We ran PBEsol on TaNbB4 [P6/mmm] (superlattice period 1 + 1) and found that its K_0 is 310 GPa.
We ran SevenNet-0 (machine-learned potential) on LaScAl4 [Pmma] (superlattice period 2 + 2) and found that its K_0 is 77 GPa.
We ran MACE-MPA-0 (machine-learned potential) on Ru6Co4CuNi [P3m1] (superlattice period 1 + 1) and found that its K_0 is 228 GPa.
We ran PBEsol on Ni2MnFe [P4/mmm] (superlattice period 1 + 1) (remark: not the ground state) and found that its K_0 is 205 GPa.
We ran r²SCAN on NaLaNiCuAs2 [P3m1] (1 + 1 superlattice) and found that its K_0 is 56 GPa.
When MoPt2 [I4/mmm] is calculated with EAM (force field), the K_0 is 214 GPa.
We ran SevenNet-l3i5 (machine-learned potential) on Hf2Ti2Te3Se3 [P-1] (superlattice period 2 + 2) and found that its K_0 is 42 GPa.
We ran MACE-MPA-0 (machine-learned potential) on CuGeAsS [R3m] and found that its K_0 is 61 GPa.
We ran PET-MAD-S 1.6 (machine-learned potential) on InGa2AsPSb [Pmn21] (superlattice period 2 + 2) and found that its K_0 is 58 GPa.
We ran PET-MAD-S 1.6+D3(BJ) (machine-learned potential) on Cd4SSeTe2 [I-4] and found that its K_0 is 46 GPa.
When B19 TiAu martensite is calculated with PBEsol, the K_0 is 155 GPa.
When TaTiSi2 [Pmc21] (superlattice period 2 + 2) is calculated with MACE-MPA-0 (machine-learned potential), the K_0 is 165 GPa.
When Ag2SnAsP [P2/m] (superlattice period 1 + 1) is calculated with SevenNet-0 (machine-learned potential), the K_0 is 55 GPa.
We ran MACE-MPA-0 (machine-learned potential) on TaNbRu2Co2Pt2 [Pmmm] (superlattice period 1 + 1) and found that its K_0 is 273 GPa.
When Sr2AgHgBi2 [P3m1] (superlattice period 1 + 1) is calculated with PBEsol, the K_0 is 43 GPa.
When CuPdAu2Ni2Sn4 [P3m1] (superlattice period 1 + 1) is calculated with PET-OMat-S (machine-learned potential), the K_0 is 99 GPa.
We ran PET-OMat-S (machine-learned potential) on Zr4Mn3Rh [P4/mmm] and found that its K_0 is 142 GPa.
When Sr4AgAuO4F2 [C2/m] is calculated with PBEsol, the K_0 is 58 GPa.
We ran EAM (force field) on FeNiPd3Au [Pmmm] (1 + 1 superlattice) and found that its K_0 is 175 GPa.
When RuCoCuGa [P4mm] is calculated with r²SCAN, the K_0 is 194 GPa.
We ran MACE-MPA-0 (machine-learned potential) on Nb5V5Cr2 [Pmma] (superlattice period 2 + 2) and found that its K_0 is 189 GPa.
We ran PET-OMat-S (machine-learned potential) on CeSnO4 [R-3m] (2 + 2 superlattice) and found that its K_0 is 175 GPa.
We ran PBEsol on CoPdB2 [P21/c] (2 + 2 superlattice) and found that its K_0 is 282 GPa.
We ran SevenNet-l3i5 (machine-learned potential) on YPd2SiP [I4mm] and found that its K_0 is 135 GPa.
We ran SevenNet-0 (machine-learned potential) on Bi2TaVO8 [I-4m2] (superlattice period 1 + 1) and found that its K_0 is 124 GPa.
We ran PET-MAD-S 1.6 (machine-learned potential) on SrAgAu4 [P-6m2] and found that its K_0 is 90 GPa.
When NpAl2 [P6/mmm] is calculated with MACE-MPA-0 (machine-learned potential), the K_0 is 53 GPa.
When silver thiogallate (AgGaS2) [P-4m2] is calculated with PBEsol, the K_0 is 72 GPa. Experiment gives AgGaS2 (I-42d) a bulk modulus of 60 GPa (give or take 8, by high-pressure x-ray diffraction).
When Ir2CoNi [I-4m2] is calculated with PBEsol, the K_0 is 326 GPa.
We ran EAM (force field) on Ta3W3Au2 [R32] (superlattice period 1 + 1) and found that its K_0 is 247 GPa.
When CdAlPd2 [Fm-3m] is calculated with PET-MAD-S 1.6 (machine-learned potential), the K_0 is 139 GPa.
When Ag4InGa [Amm2] (superlattice period 1 + 1) is calculated with PBEsol, the K_0 is 98 GPa.